Computed values

ordered Ga1.5Al0.5O3 [R3, No. 146] (+1.5% biaxial strain in the (0001) plane) was studied in DFT (PBE), where its relative change in the (0001) interplanar spacing equals -0.945 %. Within r2SCAN+D3(BJ)-ATM, rock-salt titanium mononitride (+2% uniaxial strain along [001], other dimensions held) is found to have a lowest zone-center optical phonon frequency (negative if imaginary) of 471.4 cm^-1. Within rigid-ion Morse (force field), GeSiO4 [Cmmm] (-1% uniaxial strain along [001]) is found to have a strain-induced change in total energy of 1.201 meV per atom and a uniaxial stress (+ tensile, − compressive) of -4.361 GPa. MnCuAs [Pmm2, No. 25] (+0.5% biaxial strain in the (001) plane) was studied in DFT (PBEsol), where its magnetization M equals 0.96 Bohr magnetons per atom. Within WC, Al4CuIr [P4/mmm, No. 123] (remark: doubtful: it includes the strain energy of another functional's geometry) is found to have an E_f of -0.35 eV atom⁻¹. AuAg9In2 [P4/mmm] (+1.2% biaxial strain in the (100) plane) was studied in DFT-LDA (remark: doubtful), where its electronic density of states near the Fermi level (within about 0.4 eV) equals 0.250 states/eV per atom. Within DFT (PBE), ordered Ge0.25Si0.75 [Pm, No. 6] is found to have a directionally averaged hole effective mass (harmonic mean) of 0.178 m_e. Mo2Ba3O7 [I4/mmm, No. 139] (-1% biaxial strain in the (110) plane) was studied in DFT (PBEsol), where its a-axis length equals 4.017 Å, its c-axis lattice parameter equals 21.04 Å, its mass per unit volume equals 7.005 g/cm^3, its mean nearest-neighbour distance equals 2.173 Å, its shortest center-to-vertex distance in the Mo coordination polyhedron equals 1.974 Å and its longest Mo bond length in the first coordination shell equals 2.024 Å. MgZnO2 [P3m1] (+1.6% biaxial strain in the (0001) plane) was studied in rigid-ion Morse (force field), where its lowest zone-center optical phonon frequency (negative if imaginary) equals 150.7 cm^-1. Within PBE+D3(BJ), ordered AlSe0.5S0.5 [R3m, No. 160] (at 3 GPa) is found to have a directionally averaged hole effective mass (harmonic mean) of 0.421 m_e. Within DFT (PBE), Nb5HfN6 [C2/m, No. 12] (+0.75% uniaxial strain along [100]) is found to have a longest Hf bond length in the first coordination shell of 2.234 Å and a mean ε_trans of -0.249 %. Within MACE-MPA-0 (machine-learned potential), FeSi-type ruthenium monosilicide (+1.5% biaxial strain in the (110) plane) is found to have a strain-induced change in total energy of 7.142 meV per atom and a ⟨σ_∥⟩ (tension positive) of 5.474 GPa. YB6 [Pm-3m] was studied in BLYP, where its E_f equals -0.43 eV atom⁻¹. Within PET-OMat-S (machine-learned potential), ZnS3 [P-4m2, No. 115] is found to have an E_f of 0.00 eV atom⁻¹. Within DFT-LDA, ordered In0.5Ga0.5S [R3m, No. 160] is found to have a lowest zone-center optical phonon frequency (negative if imaginary) of 57.49 cm^-1. VMnAs2 [P-3m1, No. 164] was studied in PET-OMat-S (machine-learned potential), where its average volume per atom equals 15.9 Å³ per atom. Within DFT (PBE), ordered MgS0.5Se0.25Te0.25 [P3m1, No. 156] (-4.5% biaxial strain in the (0001) plane, other dimensions held) is found to have a strain-induced change in total energy of 39.21 meV per atom and a ⟨σ_∥⟩ (tension positive) of -5.729 GPa. Within GFN1-xTB (tight binding), a nanosheet of platinum(IV) sulfide (+1% biaxial strain in its plane) is found to have a calculated E_g (direct) of 1.492 eV. YScGaN3 [Cm] was studied in PET-OMAD-S (machine-learned potential), where its shear modulus (VRH average) equals 86.41 GPa and its Young's modulus (Voigt–Reuss–Hill average) equals 221.3 GPa. rutile germania [P4_2/mnm, No. 136] (-1% biaxial strain in the (001) plane) was studied in DFT (PBE), where its directionally averaged hole effective mass (harmonic mean) equals 1.298 m_e, its strain-induced change in total energy equals 2.197 meV per atom and its ⟨σ_∥⟩ (tension positive) equals -3.287 GPa. Within PBE+D3, CuAu-ordered InGaSb2 [P-4m2] is found to have an average volume per atom of 32.7 Å³ per atom. ordered ZrS1.5Se0.5 [P3m1, No. 156] was studied in DFT-LDA, where its electron band mass equals 0.60 m_e. Within PBE+D3, cesium silver antimony iodide [P4/mmm, No. 123] (-2.25% uniaxial strain along [110]) is found to have an average volume per atom of 44.4 Å³ per atom. Within PET-OMat-S (machine-learned potential), ordered Hf0.6Zr0.4C [C2/m, No. 12] (-0.8% uniaxial strain along [001]) is found to have a strain-induced change in total energy of 0.903 meV per atom and a uniaxial stress (+ tensile, − compressive) of -2.875 GPa. Within HSE06@PBE, ordered In0.5Ga0.5N [Cm, No. 8] (-1.5% uniaxial strain along [100]) is found to have a calculated E_g (direct) of 1.274 eV. As measured, In0.5Ga0.5N (alloy, wurtzite, P63mc) has a band gap of 1.75 eV (film, 295 K, optical absorption). palladium [Fm-3m, No. 225] was studied in MACE-MPA-0 (machine-learned potential), where its average volume per atom equals 15.5 Å³ per atom. Experimentally, it has a volume of 14.75 Å³/atom (diffraction). manganese(II) sulfide [Cmc2_1, No. 36] (-0.5% uniaxial strain along [001]) was studied in DFT (PBEsol), where its calculated VBM–CBM gap equals 1.15 eV. Within DFT (r2SCAN), SiGeP2O [P21] is found to have a shortest center-to-vertex distance in the Ge coordination polyhedron of 1.826 Å and a longest Ge bond length in the first coordination shell of 1.826 Å. Within DFT (PBE), Li2TaNbO6 [R3] (remark: doubtful) is found to have an electron band mass of 1.27 m_e. Within WC, TaTiSi4 [P2_1/m, No. 11] is found to have an electronic density of states near the Fermi level (within about 0.4 eV) of 0.401 states/eV per atom. Within DFT (PBE), strontium cobalt tungstate [Fm-3m, No. 225] (at 2 GPa) is found to have an average volume per atom of 12.5 Å³ per atom. Experiment gives Sr2CoWO6 (P21/c) at ambient pressure a volume of 12.39 Å³/atom (diffraction). Within DFT (r2SCAN), rhombohedral Sb [R-3m] (remark: doubtful) is found to have an electronic density of states near the Fermi level (within about 0.4 eV) of 0.128 states/eV per atom and a total energy with respect to the Pm-3m structure of -84.23 meV per atom.